1. rhodplumsite (Pb2Rh3S2): PBEsol atomic volume 18 Å^3/atom
2. BaCu2SiSe4 [I222]: r2SCAN atomic volume 26 Å^3/atom
3. CsIBr2 [P63/mmc]: PET-MAD-S 1.6+D3(BJ) (machine-learned potential) (remark: doubtful: it relaxed to a cell whose proportions differ from the given one's by over 8%) atomic volume 61 Å^3/atom
4. CrPt7 [I4/mmm]: PBEsol atomic volume 15 Å^3/atom
5. hexagonal BiCs2Na [P6_3/mmc]: HSE06 atomic volume 49 Å^3/atom
6. cubic IrSn2 [Fm-3m], biaxial ε_∥ = +1.6%, (001) plane: BLYP atomic volume 24 Å^3/atom; vs observed: unstrained IrSn2 (Fm-3m): volume = 21.22 Å³/atom (diffraction)
7. orthorhombic AuCu3Sr4 [Pmm2]: PET-OMat-S (machine-learned potential) atomic volume 29 Å^3/atom
8. monoclinic Au3Mg2PdZn10 [Cm]: PBEsol atomic volume 16 Å^3/atom
9. monoclinic In3Ir4Zn3 [P2/m]: LDA atomic volume 17 Å^3/atom
10. tetragonal Ag12Bi3Sn [P4/mmm]: r2SCAN atomic volume 20 Å^3/atom
11. monoclinic Nb3O8Sn [P2]: r2SCAN atomic volume 13 Å^3/atom
12. tetragonal CaFeGe2Ir [I-4m2]: MS-B86bl (remark: doubtful) atomic volume 17 Å^3/atom
13. tetragonal CaCsP [P4/nmm]: mBEEF atomic volume 36 Å^3/atom
14. monoclinic ordered TiSe2.5S0.5 [Pm]: GFN1-xTB (tight binding) atomic volume 18 Å^3/atom
15. trigonal S4Se2Te2WZr3 [P3m1]: r²SCAN+D3(BJ) atomic volume 24 Å^3/atom
16. cubic Li3GaN2 (lithium gallium nitride) [Ia-3], biaxial ε_∥ = -3%, (110) plane: PBEsol atomic volume 9 Å^3/atom; vs observed: unstrained Li3GaN2 (Ia-3): volume = 9.20 Å³/atom (diffraction)
17. hexagonal AlRu3SnY [P-6m2]: HSE06 atomic volume 18 Å^3/atom
18. scheelite-type YVO4 [I41/a], at 6 GPa: CHGNet 0.3.0 (machine-learned potential) atomic volume 12 Å^3/atom; vs observed: YVO4 (I41/amd) at ambient pressure: volume = 13.28 Å³/atom (diffraction)
19. Hf4Ag3AuCu16 [P-43m], at 3 GPa: r2SCAN atomic volume 13 Å^3/atom
20. monoclinic MoSe2 (molybdenum diselenide) [C2/m], biaxial ε_∥ = +0.75%, (100) plane: rVV10 atomic volume 22 Å^3/atom
21. monoclinic AgHgInTe3 [Cc]: r2SCAN atomic volume 35 Å^3/atom
22. monoclinic O8PbSn3 [Pm]: revTPSS atomic volume 12 Å^3/atom
23. MgSc2S4 [R-3m]: rev-vdW-DF2 atomic volume 23 Å^3/atom; vs observed: MgSc2S4 (Fd-3m): volume = 21.43 Å³/atom (diffraction)
24. monoclinic CaO4Zn3 [Cm], P1-ordered, unlike-pair fraction 46%: rigid-ion Morse (force field) (remark: doubtful: it relaxed to a cell whose proportions differ from the given one's by over 8%) atomic volume 13 Å^3/atom